First-principles data

Crystal; Space group; Case; Functional; Result; experimental value
intermetallic CrMo₃; Fm3̄m; -; DFT-PBEsol; "density of states within about 0.4 eV of the Fermi level 0.689 states/eV per atom; shear modulus (Hill average) 122.9 GPa; Young's modulus (Hill average) 321.0 GPa; highest zone-centre vibration of the computed cell 243.0 cm⁻¹; energy of mixing from Cr and Mo in the Im-3m structure 58.63 meV/atom; Poisson's ratio (Hill average) 0.306"; -
cubic ReO₃; Pm3̄m; pressurized to 10 GPa; DFT-PBEsol; "mean Fermi velocity 9.058 10⁵ m/s; Drude plasma energy (mean over directions) 5.985 eV; resistivity times mean free path, ρλ (mean over directions) 12.73 10⁻¹⁶ Ω m²"; ReO3 (Pm-3m) at ambient pressure: plasma energy = 5.5 eV
ScAlN2; P4/mmm; +1.2% uniaxial strain along [110]; DFT-PBEsol; "lattice constant a 3.049 Å; lattice constant c 4.298 Å; density 4.156 g/cm³; mean distance to the nearest neighbour 2.140 Å; shortest distance from Al to its first shell of neighbours 2.140 Å; longest distance from Al to its first shell of neighbours 2.171 Å"; -
Sc₂BGe₂; I4/mmm; -; rSCAN; density of states within about 0.2 eV of the Fermi level 0.486 states/eV per atom; -
InGaAlAs₃ (indium gallium aluminum arsenide); Imm2; -; PET-OMAD-S (machine-learned potential); formation energy -0.30 eV per atom; -
HfZrC₂ (hafnium zirconium carbide); I4₁/amd; -; DFT-r2SCAN; formation energy -1.10 eV per atom; -
intermetallic NbRuAl₂; I4̄m2; -; DFT-r2SCAN; "lattice constant a 3.966 Å; lattice constant c 7.700 Å; density 6.797 g/cm³; mean distance to the nearest neighbour 2.764 Å"; -
Zr₂CN; P6̄m2; -; DFT-r2SCAN; volume 12.6 Å³ per atom; -